DFT results

crystal & symmetry & case & method & average volume per atom [Å^3/atom] & experimental value \\
\hline
Sr$_{2}$PtGe & Amm2, No. 38 & - & PET-OMAD-S (machine-learned potential) & 27 & - \\
SrCaO2 & P4/mmm & - & LDA & 15 & - \\
MoGaO$_{4}$ & Cmmm, No. 65 & - & r2SCAN & 10 & - \\
Sn2Si2CGe3 & Amm2 & - & LDA & 21 & - \\
BaPd$_{2}$P$_{2}$ & P4/mmm, No. 123 & - & PET-OMat-S (machine-learned potential) & 21 & - \\
GaBP2 & P3m1 & -1% uniaxial strain along [1-100] & r2SCAN & 16 & - \\
Mn2YBiO6 & R3 & - & r2SCAN & 12 & - \\
SrNi$_{2}$Si$_{2}$N & Fmmm, No. 69 & - & HISS & 14 & - \\
Zn$_{6}$Te$_{5}$O & P31m, No. 157 & - & PET-MAD-S 1.6 (machine-learned potential) & 25 & - \\
TiNbTa$_{4}$C$_{6}$ & C2/m, No. 12 & - & HSE12 & 11 & - \\
Sr$_{2}$Se$_{3}$ & I4$_{1}$md, No. 109 & pressurized to 4 GPa & mBEEF & 27 & - \\
Ti3Mo5 & Fmmm & - & HSEsol & 15 & - \\
MoW$_{2}$N$_{3}$ & R32, No. 155 & - & HSE06 & 10 & - \\
GeCrTe$_{3}$ & R$\bar{3}$, No. 148 & - & r2SCAN+rVV10 & 28 & volume = 27.36 Å³/atom (270 K, diffraction) \\
TiNiGe & Pnma, No. 62 & - & r2SCAN & 14 & - \\
AgSn$_{2}$ & Fm$\bar{3}$m, No. 225 & - & r2SCAN & 25 & - \\